Calculated properties

(100) La₃In₅O₁₂ surface (Ia3̄d, #230) / r2SCAN (remark: may be polar) / surface energy: 1.30 J m⁻²
(111) Ta₂NbB₂ surface (P4/mbm, #127) / r2SCAN / vacuum work function: 4.51 eV
BaCaMgBi₂ (Cmc2₁, #36), temperature: 300 / HSE06 / phonon thermal conductivity along c at 300 K from Boltzmann transport calculations with the HSE06 hybrid functional: 1.15 W/m-K
LuYO₂(O₂) (Cm, #8) / an optimally tuned hybrid (PBE-based, with a spin-orbit correction) / calculated difference between the minimum direct gap and the fundamental gap with the optimally tuned hybrid functional: 0.16 eV
Hf₂Cr₂C₃ (C2/m, #12) / r²SCAN, quasi-harmonic to first order / r²SCAN orientation-averaged coefficient of linear thermal expansion at 300 K: 5.9 ppm/°C / average linear thermal expansion coefficient from 300 to 1000 K calculated with r2SCAN: 7.27 ppm/°C / r2SCAN-calculated mean Grüneisen constant at 300 K: 1.23 / r2SCAN thermal pressure coefficient at 300 K: 3.25 MPa/K
(113) LaYIn₆ surface (P4/mmm, #123) / r2SCAN / surface energy: 0.79 J m⁻²
MnFe2Co3 (P4/mmm) / r²SCAN+DMFT at 600 K with a fixed double counting / visible light transmittance of a 10 nm metal film (DMFT): 19 % / band gap in the paramagnetic state (DMFT optics): 0.0 eV / DMFT optical spectral weight below 0.5 eV relative to band theory: 47 % / DMFT absorption coefficient at 5000 nm: 30.9 per μm / DMFT reflectance at 5000 nm: 85 % / solar-weighted absorptance of a smooth, flat surface from dynamical mean-field theory: 29.3 %
Y₃InN₂ (P6₃/mmc, #194) / r2SCAN / phonon mean-free-path at a normalised accumulated thermal conductivity of 0.5 at 300 K (Peierls–Boltzmann equation, r²SCAN): 16.0 nm / Γ_4ph/Γ_total of heat-carrying phonons at 300 K (r2SCAN, BTE): 7.2 %
HgInAsSe (R3m, #160) / r2SCAN / e-ph coupling parameter for 0.1 doped holes per atom using the r²SCAN functional: 0.27 / logarithmic average frequency of the Eliashberg function α²F(ω) from r2SCAN with 0.1 doped holes per atom: 8.2 meV / anisotropic Tc at a doping of 0.1 holes per atom (r2SCAN): 0.0 K / r2SCAN Tc for p-type doping of 0.1 holes per atom: 0.0 K
Ca₂Al₂O₅ (Ima2, #46) / r2SCAN / r2SCAN-BTE κl ∥ a at 300 K: 4.67 W/m-K / lattice thermal conductivity along the b axis at 300 K (BTE, r2SCAN): 5.49 W/m-K / c-axis lattice thermal conductivity at 300 K from the Boltzmann transport equation with r2SCAN: 6.22 W/m-K / phonon mean-free-path at a normalised accumulated thermal conductivity of 0.5 at 300 K (Peierls–Boltzmann equation, r²SCAN): 30.6 nm / average lattice thermal conductivity κL at 300 K without isotope scattering (Boltzmann transport equation, r2SCAN): 5.47 W/m-K / Γ_4ph/Γ_total of heat-carrying phonons at 300 K (r2SCAN, BTE): 11.0 %
rucklidgeite (PbBi2Te4) (R-3m) / HSE06 / calculated electronic band gap: 0.78 eV [observed: band gap = 0.23 eV (an indirect gap, at 17 K, by angle-resolved photoemission, on a single crystal)]
GdNbRu₂ (Fm3̄m, #225) / r2SCAN / formation energy from the elements: -0.21 eV/atom
SbAsTe₃ (C2/m, #12) / r²SCAN+rVV10 / ρ_calc: 6.19 g/cm3 / signed distance to the hull of all other phases (positive above): -2 meV per atom / cohesive energy Ec: 2.74 eV/atom
AgCdAlTe₃ (Cm, #8) / Boltzmann equation in r²SCAN / wave-like tunneling fraction of the lattice thermal conductivity at 300 K from the Boltzmann transport equation with r2SCAN: 3.17 % / κph anisotropy ratio (max/min, 300 K, r2SCAN-BTE): 1.27 / lowest directional κL at 300 K (r2SCAN, phonon BTE): 1.78 W/m-K / mean relative phonon linewidth at 300 K (BTE, r2SCAN): 3.06 % / isotropic average of the lattice thermal conductivity at 300 K at the r2SCAN level: 1.98 W/m-K
Na₃Sn (I4/mmm, #139) / r2SCAN / volume per atom: 27.6 Å^3/atom
RbLiZnTe₂ (I4̄m2, #119) / r²SCAN+rVV10 / formation energy from the elements: -1.01 eV/atom